First-principles data

Within HISS, the rubidium tin trichloride(100) surface in P21/m, no. 11 (d_slab = 10.9 Å) is found to have an ionization potential of 6.84 eV.
Within MS-PBEl, a sheet of ordered Zr0.75Ti0.25S2 in R-3m, no. 166 (2 ML) is found to have an ionization potential of 6.40 eV.
Within DFT-LDA, a sheet of AgSeO3 in P-1 (1 layer) is found to have an ionization potential of 6.89 eV.
Within TASK, the PbCdOCl2(001) surface in P21/c, no. 14 (d_slab = 8.9 Å) is found to have an ionization potential of 6.59 eV.
Within N12, the (100) surface of RbTl2F7 in Cmmm (10.3 Å film) is found to have an ionization potential of 8.67 eV.
A sheet of chromium triiodide in R-3, no. 148 (1L) was studied in DFT-LDA, where its ionization potential equals 5.95 eV.
Within GGA-PBEsol, the K2NiF4-type Ba2ZrO4(100) surface (d_slab = 8.3 Å) is found to have an ionization potential of 3.88 eV.
Cd substituting for Ga (next to 1 In, 1 S and 2 Se) in a sheet of In3GaSe3S (1 in 4) was studied in HSE (remark: doubtful), where its ionization potential equals 6.25 eV.
Within optB88-vdW, a sheet of ordered PtS1.5Se0.5 in Cm, no. 8 (1L) (remark: doubtful) is found to have an ionization potential of 6.46 eV.
Within r2SCAN+D3(BJ), a sheet of HfZrSSe3 in Cm, no. 8 (3 ML) (remark: doubtful) is found to have an ionization potential of 6.06 eV.
Within r²SCAN, the Zn3SeTe2(10-10) surface in P63mc, no. 186 (d_slab = 7.2 Å) is found to have an ionization potential of 5.44 eV.
the Cd2HgSeTe2(010) surface in Cmc21, no. 36 (d_slab = 11.7 Å) was studied in GGA-PBEsol, where its ionization potential equals 5.28 eV.
Within GGA-PBEsol, a (110) film of Ba2AuSb (about 12 Å thick (on the ordered crystal's own axes), with Bi for the outermost Sb) is found to have an ionization potential of 3.07 eV.
the cadmium sulfide(11-20) surface in R3m, no. 160 (d_slab = 6.2 Å) was studied in GAM, where its ionization potential equals 6.04 eV. When CdS (P63mc) is measured, the ionisation energy is 7.26 eV (photoemission).
Within MVS, the CdZn2S2Se(11-20) surface in R3m, no. 160 (d_slab = 3.9 Å) is found to have an ionization potential of 6.64 eV.
Within optB86b-vdW, a sheet of ordered Hf0.8Zr0.2S2 in C2/m, no. 12 (2 ML) is found to have an ionization potential of 6.50 eV.
Within HSEsol+SOC, the BiSO3F(110) surface in P21/m, no. 11 (d_slab = 7.6 Å) is found to have an ionization potential of 7.22 eV.
A (100) film of HgTlCl (film thickness ~9 Å, plane indexed on the ordered lattice, F replacing the outermost Cl atoms) was studied in HSE, where its ionization potential equals 4.78 eV.
The (001) surface of MgZrTiO5 in C2/m (10.2 Å film) was studied in WC, where its ionization potential equals 5.75 eV.
Within r2SCAN+D3(BJ), the ordered Ba0.5Sr0.5Te(11-20) surface in R-3m, no. 166 (d_slab = 9.6 Å) is found to have an ionization potential of 4.28 eV.
the AgAsO3(10-11) surface in R-3, no. 148 (d_slab = 12.4 Å) was studied in r²SCAN, where its ionization potential equals 6.61 eV.
Within DFT-LDA, a sheet of indium monosulfide in R-3m, no. 166 (2 ML) is found to have an ionization potential of 6.29 eV.
Within HSE, a (010) film of LuYO4 (film thickness ~7 Å, plane indexed on the ordered lattice, Dy replacing the outermost Lu atoms) is found to have an ionization potential of 5.13 eV.
A (010) film of TlCdSb (roughly 10 Å in thickness, outermost Tl sites occupied by Na) was studied in HSE, where its ionization potential equals 4.26 eV.